Calculations on the (010) surface of Sn3GeSi2 [Imm2] (6.5 Å film, hydrogen-capped) with GGA-PBE yield a distance between the film's outermost nuclei other than H of 4.288 Å and a shortest distance between two atoms other than H of 2.497 Å.
With PBE+D3(BJ), we obtain for an atomically thin sheet of monoclinic ordered Mg0.5Zn0.5Cl2 [No. 10] (layer count 1) a calculated band gap of 4.58 eV.
Calculations on tetragonal aluminum gallium arsenide (Al2GaAs3) [No. 119] with GGA-PBE yield a calculated band gap of 1.10 eV.
Calculations on tetragonal ordered Si0.5Ge2.5N4 [No. 82] with PET-OMat-S+D3(BJ) (machine-learned potential) yield a longitudinal speed of sound in a polycrystal of 7.996 km/s, a transverse speed of sound in a polycrystal of 4.471 km/s and an elastic Debye temperature of 664.2 K.
With GGA-PBE, we obtain for hexagonal Co-Fe compound CoFe(11-20) surface [No. 187] (4.8 Å slab) (remark: doubtful) a net magnetic moment of 2.27 μB/atom.
Calculations on orthorhombic Y3As2P [No. 71] with MACE-MPA-0 (machine-learned potential) yield a transverse speed of sound in a polycrystal of 3.219 km/s and an elastic Debye temperature of 367.0 K.
When TiCo2Sn (Fm-3m) is measured, the ordered moment is 1.03 μB (for Co, Moment per Co). With GGA-PBE, we obtain for Heusler TiCo2Sn [Fm-3m] a mean Fermi velocity of 3.302 10⁵ m/s and a largest spin moment on one atom of 1.052 μB.
Calculations on B1 HfN(110) surface (11.3 Å slab) with GGA-PBEsol (remark: doubtful: it includes the strain energy of another functional's geometry) yield a surface energy of 2.95 J/m2.